Simulation summary

Ca2MgPN [Pmm2] | r2SCAN | formation enthalpy -1.11 eV atom⁻¹
CaAl2Si2-type BaCd2As2 [P-3m1] | r2SCAN+rVV10 | density 6.25 g/cm³ | signed distance to the hull of all other phases (positive above) -87 meV per atom | energy of cohesion 3.00 eV atom⁻¹
K₂Dy₄Cu₄S₉ [C2/m, monoclinic] | r2SCAN | V/N 21.1 A^3/atom [observed: volume 21.20 Å³/atom (diffraction)]
thallium fluorosilicate [F4̄3m, cubic] | r2SCAN | density 5.39 g/cm³ | energy of cohesion 4.38 eV atom⁻¹ [observed: Tl2SiF6 (Fm-3m): density 5.72 g/cm³]
K2NiF4-type Sr₂MnO₄ | r2SCAN+U | formation enthalpy -2.74 eV atom⁻¹
Pd5GaPb [P4/mmm] | r2SCAN | density 11.53 g/cm³ | energy of cohesion 4.13 eV atom⁻¹ | density of states at the Fermi level 0.364 per eV per atom
PbZr(BO₃)₂ [R3̄, rhombohedral] | r2SCAN | G 47 GPa | Young's modulus (Y) 125 GPa
Y₄C₂I₅ [C2/m, monoclinic] | r2SCAN+rVV10, from the Fermi surface | average Drude plasma frequency 1.67 eV
Pd₂SbPo [P6̄m2, hexagonal] | r2SCAN | hyperbolic bandwidth 0.00 eV | CIELAB chroma 3 | lightness index L* 86 | red–green coordinate a* 2 | b* 3 | minimum plasma energy over polarizations 5.98 eV
bismuth thiobromide [P3m1, trigonal] | G0W0 with spin-orbit coupling | calculated energy gap 1.68 eV [observed: BiSBr (SbSI type, Pnma): band gap 1.88 eV]
CaSbTe2 [P4/mmm] | PBEsol | net magnetic moment μ 0.00 Bohr magnetons per atom
LiZn₂GaO₄ [Pc, monoclinic] | r2SCAN | conduction-band density of states effective mass 0.31 m_e | lightest principal electron mass 0.31 m_e | heaviest principal electron mass 0.33 m_e | energy of the next band above the CBM at the same k-point, relative to the CBM 3.98 eV | DOS effective mass md* for holes 3.78 m_e | mh* along the lightest direction 2.43 m_e
MgN₂ [I4/mmm, tetragonal] | r2SCAN (remark: the magnetic order is undecided) | net magnetic moment μ 0.26 Bohr magnetons per atom
TiTaO₄I [Pmm2, orthorhombic] | r2SCAN+rVV10 | calculated energy gap 0.28 eV
wurtzstannite copper zinc silicon selenide | r2SCAN | calculated energy gap 0.92 eV [observed: band gap 2.2 eV (orthorhombic, wurtzite-derived)]
AgYS₂ [R3̄m, rhombohedral], element: Ag | PBEsol, harmonic | PBEsol frequency of the lowest zone-center optical mode (imaginary given as negative) 42 cm⁻¹ | PBEsol maximum zone-center phonon frequency without the nonanalytic term 273 cm⁻¹ | PBEsol-calculated frequency of the lowest-lying cell-doubling phonon (negative for an unstable mode) -32 cm⁻¹ | PBEsol minimum phonon frequency ω_min (negative if imaginary, otherwise set to 0) -32 cm⁻¹ | ω_max (PBEsol phonons) 297 cm⁻¹